We ran vdW-DF2 on La3 Li2 Sn2 [#71] and found that its mean density of states in a window of roughly ±0.2 eV centred on EF is 1.015 states/eV per atom.
When S1 Si1 U1 [#129] (+2.4% biaxial strain in the (001) plane, other dimensions held) is calculated with PBEsol+SOC, the mean density of states in a window of roughly ±0.2 eV centred on EF is 1.679 states/eV per atom, the largest local spin magnetic moment μ_spin is 1.301 μB and the largest single-atom μ_orb (magnitude) is 1.723 μB.
We ran HSEsol on Au4 Cd3 Zr2 [#164] and found that its mean density of states in a window of roughly ±0.2 eV centred on EF is 0.322 states/eV per atom.
We ran r²SCAN on As2 Pd5 Sn1 [#71] and found that its mean density of states in a window of roughly ±0.2 eV centred on EF is 0.472 states/eV per atom.
When N1 Sc1 Ti1 [#187] (at 10 GPa) is calculated with TPSS (remark: doubtful: the average over energy may be far from the value at the Fermi level itself, and can even change the other way), the mean density of states in a window of roughly ±0.2 eV centred on EF is 0.421 states/eV per atom.
We ran HSE06 on Cr1 F1 Te2 [#166] and found that its mean density of states in a window of roughly ±0.2 eV centred on EF is 0.255 states/eV per atom, its spin polarization near the Fermi level is 64.29 % and its largest local spin magnetic moment μ_spin is 3.278 μB.
We ran LDA on Nb1 Sn1 [#221] and found that its mean density of states in a window of roughly ±0.2 eV centred on EF is 0.884 states/eV per atom and its mean carrier speed at the Fermi energy is 4.589 10⁵ m/s.
In the lab, unstrained Mn3N2 (I4/mmm) shows an ordered moment of 3.4 μB (for Mn, 11 K, neutron powder diffraction). We ran OFR2 on Mn3N2 [I4/mmm] (+2% biaxial strain in the (001) plane, other dimensions held) (remark: not the ground state; doubtful: a control may not isolate what it is meant to, or may not be quite as described) and found that its mean density of states in a window of roughly ±0.2 eV centred on EF is 0.597 states/eV per atom, its spin polarization near the Fermi level is -19.04 % and its largest local spin magnetic moment μ_spin is 2.919 μB.
We ran r2SCAN+SOC on Pb1 Ta2 [#139] and found that its mean density of states in a window of roughly ±0.2 eV centred on EF is 0.372 states/eV per atom and its mean carrier speed at the Fermi energy is 4.837 10⁵ m/s.
We ran HSE06 on Co2 Ir1 Rh1 Ta4 [#38] (on the lattice of Zr4IrRhCo2) and found that its mean density of states in a window of roughly ±0.2 eV centred on EF is 0.441 states/eV per atom, its spin polarization near the Fermi level is 21.46 % and its largest local spin magnetic moment μ_spin is 1.946 μB.
When Co1 Pd2 Pt1 Te6 [#148] (at 2 GPa) is calculated with HSE12s (remark: doubtful), the mean density of states in a window of roughly ±0.2 eV centred on EF is 0.330 states/eV per atom.
When NbN [Fm-3m] (on the lattice of HfN) is calculated with MS-B86bl (remark: doubtful), the mean density of states in a window of roughly ±0.2 eV centred on EF is 0.479 states/eV per atom.
We ran r²SCAN on ordered BeGe0.5Si0.5Bi2 [#82] and found that its mean density of states in a window of roughly ±0.2 eV centred on EF is 0.024 states/eV per atom.
We ran PBEsol on Co1 Ir1 Lu2 [#123] (at 10 GPa) (remark: doubtful: the k-mesh, or the interpolation on it, may be too coarse) and found that its mean density of states in a window of roughly ±0.2 eV centred on EF is 0.406 states/eV per atom.
When Ce1 Mg4 Nd1 Si4 [#139] is calculated with optB88-vdW+U, the mean density of states in a window of roughly ±0.2 eV centred on EF is 2.161 states/eV per atom, the spin polarization near the Fermi level is 71.20 % and the largest local spin magnetic moment μ_spin is 1.864 μB.
We ran HSE06 on Ba2 Bi1 I1 [#123] and found that its mean density of states in a window of roughly ±0.2 eV centred on EF is 0.081 states/eV per atom.
We ran HSE03 on Ir1 La1 Pt1 Si2 [#129] and found that its mean density of states in a window of roughly ±0.2 eV centred on EF is 0.272 states/eV per atom.
We ran PBEsol on La3In4Ge2 [C2/m] (-3% biaxial strain in the (001) plane) and found that its mean density of states in a window of roughly ±0.2 eV centred on EF is 0.391 states/eV per atom, its strain energy per atom is 27.78 meV per atom and its mean in-plane stress (negative in compression) is -5.954 GPa.
When O1 V6 [#162] (on the lattice of Ti6O) is calculated with HSE06 (remark: doubtful: this method may have relaxed the cell to another structure than the given one), the mean density of states in a window of roughly ±0.2 eV centred on EF is 0.835 states/eV per atom.
When Al2 Pt2 Zn1 [#164] (at 8 GPa) is calculated with r²SCAN, the mean density of states in a window of roughly ±0.2 eV centred on EF is 0.281 states/eV per atom, the G_Hill is 67.07 GPa, the Young's modulus (Voigt–Reuss–Hill average) is 180.8 GPa, the elastic modulus C11 is 276.7 GPa, the elastic modulus C12 is 155.0 GPa and the elastic modulus C13 is 152.1 GPa.
When Bi5 C1 N4 [#87] is calculated with WC, the mean density of states in a window of roughly ±0.2 eV centred on EF is 0.171 states/eV per atom.
We ran r²SCAN on Ag3 Ga4 Pt1 [#146] and found that its mean density of states in a window of roughly ±0.2 eV centred on EF is 0.362 states/eV per atom.
We ran rev-vdW-DF2 on B2 Ta3 [#127] and found that its mean density of states in a window of roughly ±0.2 eV centred on EF is 0.264 states/eV per atom.
When YRhP [I41md] is calculated with r²SCAN, the mean density of states in a window of roughly ±0.2 eV centred on EF is 0.452 states/eV per atom.
When Ge2 Np1 Rh2 [#139] (+1.5% uniaxial strain along [001]) is calculated with PBEsol+SOC, the mean density of states in a window of roughly ±0.2 eV centred on EF is 1.462 states/eV per atom, the largest local spin magnetic moment μ_spin is 3.304 μB and the largest single-atom μ_orb (magnitude) is 3.274 μB.
We ran HSE06 on CS2 [P-3m1] and found that its mean density of states in a window of roughly ±0.2 eV centred on EF is 0.297 states/eV per atom and its mean carrier speed at the Fermi energy is 8.626 10⁵ m/s.
When S6 Sn2 W1 [#12] is calculated with r2SCAN+rVV10, the mean density of states in a window of roughly ±0.2 eV centred on EF is 0.474 states/eV per atom.
When Au8 Rh1 [#139] (+3% uniaxial strain along [001]) is calculated with SOGGA, the mean density of states in a window of roughly ±0.2 eV centred on EF is 0.462 states/eV per atom, the strain energy per atom is 1.883 meV per atom and the applied uniaxial stress (σ > 0 for tension) is 1.777 GPa.
We ran AM05 on LuNiAl2 [Cmcm] (on the lattice of LuNiIn2) (remark: doubtful: the average over energy may be far from the value at the Fermi level itself, and can even change the other way) and found that its mean density of states in a window of roughly ±0.2 eV centred on EF is 0.475 states/eV per atom.
When In1 Mg1 Ni1 Pt1 [#216] (-1% uniaxial strain along [111]) is calculated with r²SCAN, the mean density of states in a window of roughly ±0.2 eV centred on EF is 0.499 states/eV per atom, the mean carrier speed at the Fermi energy is 6.843 10⁵ m/s, the strain energy per atom is 0.948 meV per atom and the applied uniaxial stress (σ > 0 for tension) is -1.964 GPa.
We ran r²SCAN on Mn4Co3Ni [Amm2] (remark: doubtful: a missing or small moment may come from starting with too little spin, or none) and found that its mean density of states in a window of roughly ±0.2 eV centred on EF is 0.966 states/eV per atom, its G_Hill is 63.20 GPa and its Young's modulus (Voigt–Reuss–Hill average) is 177.0 GPa.
We ran WC on Ir4B [R-3m] (on the lattice of Pt4B) and found that its mean density of states in a window of roughly ±0.2 eV centred on EF is 1.000 states/eV per atom.